compound & symmetry & system & functional & remark & result & measured \\
\hline
PdCo2PtGe2 & P3m1 & - & r2SCAN+rVV10 & - & formation energy per atom -0.10 eV per atom & - \\
MgCuSTe & P4/mmm & at 3 GPa & r2SCAN & - & N(E) within ~0.2 eV of EF 0.386 states/eV per atom; mean magnitude of the group velocity on the Fermi surface 5.405 10⁵ m/s & - \\
MoOs3 & No. 59 & - & HSE06 & - & formation energy per atom -0.03 eV per atom & - \\
Sr2Ca2Sb2S & I4/mmm & +2.25% shear strain between [001] and [110] & GLLB-SC & - & electron effective mass m* 0.32 m₀ & - \\
Cd4HgS4Te & No. 44 & - & PBEsol & - & incompressibility 56 GPa & - \\
ScTi2NiO6 & No. 146 & - & HSE06 & doubtful & computed bandgap energy 1.05 eV & - \\
Cu7Cd & No. 225 & - & WC & - & N(E) within ~0.2 eV of EF 0.316 states/eV per atom & - \\
wurtzstannite Cu2HgGeS4 & - & - & HSE06 & - & volume 20.2 Å3/atom & Cu2HgGeS4 (I-42m): volume 19.84 Å³/atom (diffraction) \\